Simulation summary

At the hybrid DFT (HSE06) level, antiperovskite Co3InN shows an atomic volume of 11.1 Å3/atom.
According to DFT (r2SCAN), AgGa2PSe2 (I-4m2) has a κ_l,avg (300 K) of 1.860 W/(m·K), a 300 K lattice thermal conductivity (LTC) transverse to the c axis of 2.429 W/(m·K) and a direction-averaged lattice contribution to the thermal conductivity at 300 K with every element isotopically pure of 1.877 W/(m·K).
According to DFT-PBEsol, BaMg6Al2 (P4/mmm) has a bulk elastic modulus of 38 GPa.
At the DFT-PBEsol level, CdBeSSe (Cm) shows a static dielectric constant κ of 9.9.
According to DFT-PBEsol, ordered Sn0.125Ge0.875 (I-42m) has a DOS near E_F (about ±0.4 eV) of 0.434 states/eV per atom and a maximum zone-centre phonon frequency ω_max of the modelled cell of 200.5 1/cm.
At the hybrid DFT (HSE06) level, Ba3Mg2Cu2Bi4 (P-3m1) shows a minimum optical phonon frequency ω_min at the Γ point (imaginary modes negative) of 32.54 1/cm.
At the CHGNet 0.3.0 (machine-learned potential) level, orthorhombic barium disilicide (uniaxially strained by -2% along [010]) shows an atomic volume of 29.5 Å3/atom. As measured, unstrained BaSi2 (Pnma) has a volume of 29.03 Å³/atom (diffraction).
According to LDA (VWN), Ir2Rh (Immm) has a DOS near E_F (about ±0.2 eV) of 0.986 states/eV per atom and a mean Fermi velocity ⟨v_F⟩ of 5.551 10⁵ m/s.
According to DFT (LDA), NbNi6Si (P-6m2) has an E_form of -0.34 eV per atom.
According to DFT-PBEsol, Ga2Al2P3N (P3m1) has a modulus of rigidity (Hill average) of 44.59 GPa, an E_VRH of 115.5 GPa, an elastic tensor component C11 of 147.3 GPa, an elastic tensor component C12 of 69.44 GPa, an elastic tensor component C13 of 53.52 GPa and an elastic tensor component C33 of 205.1 GPa.
According to DFT (r2SCAN), palmierite-type Ba3Nb2O8 ((10-10)-plane biaxial strain: -2%) has an atomic volume of 17.1 Å3/atom. As measured, unstrained Ba3Nb2O8 (R-3m) has a volume of 17.29 Å³/atom (diffraction).
According to GFN1-xTB (tight binding), GaAl3AsP2Sb (Cm) has an atomic volume of 22.7 Å3/atom.
At the r2SCAN+D3(BJ) level, Ba3Mg3Sb2AsH3 (R3) shows a ⟨ε_∞⟩ of 7.583, a direction-averaged n(0) of 2.754 and a birefringence (n_e − n_o) of -0.140.
At the WC level, vanadium aluminum carbide MAX phase (P63/mmc) shows a DOS near E_F (about ±0.2 eV) of 0.561 states/eV per atom.
According to MACE-MPA-0 (machine-learned potential), Rb2LiTcO4 (I-4) has a bulk elastic modulus of 33 GPa.
According to DFT-PBEsol, BaMgInSn2 (I-4m2) has a minimum optical phonon frequency ω_min at the Γ point (imaginary modes negative) of 46.74 1/cm.
According to DFT (r2SCAN), Sc2InC (R3m) has an atomic volume of 18.5 Å3/atom.
According to HISS, ordered In0.5Ga0.5SeI (Cm) ((010)-plane biaxial strain: +1.5%, cell clamped out of plane) has a theoretical energy band gap of 2.46 eV.
At the BEEF-vdW level, ordered Sc0.6Al0.4N (R-3m) shows a theoretical lowest direct band-gap energy E_dir of 1.608 eV.
According to DFT-PBEsol, Ca2Zn3Al (Cm) has a bulk elastic modulus of 52 GPa.
At the hybrid DFT (HSE06) level, Ba2GaNbO6 (I4/mmm) (on the lattice of Sr2GaNbO6) (remark: without LO-TO splitting) shows a maximum zone-center phonon frequency (no LO-TO splitting) of 863 1/cm.
At the DFT (r2SCAN) level, Ba2CoAgC (P4/mmm) shows a DOS near E_F (about ±0.4 eV) of 0.606 states/eV per atom and a maximum zone-centre phonon frequency ω_max of the modelled cell of 752.6 1/cm.
According to AFQMC, H2Mg2O3 (P-3m1) has an E_coh per atom of 4.507 eV per atom.
At the hybrid DFT (HSE06) level, NiRhAl2 (Fm-3m) shows an atomic volume of 12.6 Å3/atom.